When CrAl3Ga [R-3m] is calculated with SevenNet-0 (machine-learned potential), the ΔHf is -0.13 eV per atom.
We ran rVV10 on Rh3P3I4Cl2 [Cm] and found that its ΔHf is -0.63 eV per atom.
We ran rVV10 on 3R-MoS2 and found that its ΔHf is -0.97 eV per atom. Measurements on MoS2 (P63/mmc) find a formation enthalpy of -276 kJ/mol.
When tetragonal GaPt2TiLa [I-4m2] is calculated with optB86b-vdW, the ΔHf is -0.96 eV per atom.
When SnSi3O8 [P1] is calculated with GGA-PBEsol, the ΔHf is -2.45 eV per atom.
When trigonal MoSiN2 [P3m1] is calculated with PET-MAD-S 1.6 (machine-learned potential), the ΔHf is -0.79 eV per atom.
We ran RPA@r2SCAN on Cu2Si [Fm-3m] and found that its ΔHf is 0.16 eV per atom.
We ran GGA-PBEsol on monoclinic Zn2Cd4SeS3Te2 [C2] and found that its ΔHf is -0.54 eV per atom.
We ran LDA on rhombohedral ZnMn3S2Te2 [R3m] (remark: not the ground state; doubtful: it includes the strain energy of another functional's geometry) and found that its ΔHf is -0.21 eV per atom.
We ran HSE06 on tetragonal Cu8Co [I4/mmm] and found that its ΔHf is 0.00 eV per atom.
We ran r²SCAN on KNO3 [R3m] and found that its ΔHf is -1.05 eV per atom. Experimentally, KNO3 (Pnma) has a formation enthalpy of -493 kJ/mol (298 K).
We ran vdW-DF-cx on Ba2BiI [R-3m] (remark: doubtful: it includes the strain energy of another functional's geometry) and found that its ΔHf is -1.61 eV per atom.